First-principles data

PBE+D3 run on CsCl-type ScIr finished: lattice constant a = 3.191 Å; vs experimental value: a = 3.205 Å (CsCl type)
DFT (r2SCAN) run on GaF3 (space group R-3c) finished: lattice constant a = 4.949 Å, lattice constant c = 13.127 Å; vs experimental value: a = 5.012, c = 12.99 Å (293 K, diffraction)
DFT (r2SCAN) run on TlHgCl3 (space group Pnma, no. 62) finished: lattice constant a = 9.277 Å, lattice constant b = 4.393 Å, lattice constant c = 14.036 Å; vs experimental value: a = 9.16, b = 4.355, c = 14.04 Å (powder X-ray diffraction, on the paper's own axes)
optB88-vdW run on RbBa2P5O15 (space group Pc) finished: lattice constant a = 8.702 Å, lattice constant b = 7.320 Å, lattice constant c = 13.880 Å, cell angle β = 128.39 degrees
hybrid DFT (HSE06) run on ZrB12 (space group Fm-3m) finished: lattice constant a = 7.369 Å; vs experimental value: a = 7.408 Å (cubic)
r²SCAN0 run on KAsSe2 (space group Cc, no. 9) finished: lattice constant a = 7.819 Å, lattice constant b = 10.819 Å, lattice constant c = 12.676 Å, cell angle β = 107.55 degrees
HSE06+D3 run on sodium bromate (space group P213, no. 198) finished: lattice constant a = 6.617 Å; vs experimental value: a = 6.705 Å (cubic, 300 K)
optB86b-vdW run on orthorhombic potassium thioantimonate finished: lattice constant a = 10.597 Å, lattice constant b = 11.199 Å, lattice constant c = 7.645 Å; vs experimental value: a = 10.731, b = 11.279, c = 7.709 Å (powder, 295 K, synchrotron X-ray diffraction, on the paper's own axes)
AM05 run on ytterbium (space group Fm-3m, no. 225) finished: lattice constant a = 5.103 Å; vs experimental value: a = 5.46 Å (fcc, 298 K)
r²SCANh run on MoPt2-type VPt2 finished: lattice constant a = 2.733 Å, lattice constant b = 3.834 Å, lattice constant c = 8.330 Å; vs experimental value: a = 2.724, b = 8.302 Å (X-ray powder diffraction, on the paper's own axes)
PBE0 run on BaV2O6·H2O (space group P212121, no. 19) finished: lattice constant a = 7.394 Å, lattice constant b = 9.001 Å, lattice constant c = 10.101 Å
DFT-PBEsol run on wurtzite magnesium telluride (space group P63mc, no. 186) finished: lattice constant a = 4.576 Å, lattice constant c = 7.399 Å; vs experimental value: a = 4.52, c = 7.33 Å (wurtzite)
hybrid DFT (HSE06) run on orthorhombic germanium monosulfide (space group Pnma, no. 62) finished: lattice constant a = 10.789 Å, lattice constant c = 4.498 Å; vs experimental value: a = 10.44, b = 3.65, c = 4.3 Å (diffraction, on the paper's own axes)
r²SCAN0 run on cubic rubidium borohydride (space group F-43m, no. 216) finished: lattice constant a = 6.923 Å
HSEsol run on CdCl2-type CoCl2 (space group R-3m) finished: lattice constant a = 3.525 Å, lattice constant c = 18.421 Å; vs experimental value: a = 3.544 Å (CdCl2 type)
hybrid DFT (HSE06) run on Mn2Al3Si3O11(OH)3 (space group P21/m, no. 11) finished: lattice constant a = 8.664 Å, lattice constant b = 5.753 Å, lattice constant c = 9.690 Å, cell angle β = 109.32 degrees